First-principles data

Within PET-OMAD-S (machine-learned potential), TiTaSi (space group P4/nmm) is found to have a volume of 16.3 Å³ per atom.

Ba2GeO4 (dibarium germanate) (space group I4/mmm) (+2% axial strain in the [001] direction) was studied in HSE06 hybrid DFT, where its volume equals 14.9 Å³ per atom.

Within DFT-LDA, MnIrPtAl (space group F-43m) is found to have a volume of 13.6 Å³ per atom.

HgZn2SSe2 (space group Cm) was studied in r2SCAN meta-GGA, where its volume equals 23.6 Å³ per atom.

Within r2SCAN meta-GGA, Mg2CuGaSe4 (space group I-42m) is found to have a volume of 24.0 Å³ per atom.

Within r2SCAN+rVV10, TiNiCuAl (space group F-43m) is found to have a volume of 12.8 Å³ per atom.

Within DFT (PBEsol), CaSnS2 (space group P4/mmm) (ε_biax = +1.5% in the (001) plane) is found to have a volume of 23.7 Å³ per atom.

Nb3TiMo4 (space group P4/mmm) was studied in PET-OMat-S (machine-learned potential), where its volume equals 16.7 Å³ per atom.

Within rVV10, H2SO4 (space group C2/c) (at 6 GPa) is found to have a volume of 8.8 Å³ per atom. When H2SO4 (C2/c) at ambient pressure is measured, the volume is 11.15 Å³/atom (diffraction).

Zr3AgZn2 (space group P4/mmm) (ε_biax = +0.8% in the (001) plane) was studied in HSE06 hybrid DFT, where its volume equals 19.1 Å³ per atom.

Within r2SCAN meta-GGA, Ge2STe (space group I-42d) is found to have a volume of 25.9 Å³ per atom.

MgY2ScN (space group P4/mmm) was studied in HISS, where its volume equals 21.5 Å³ per atom.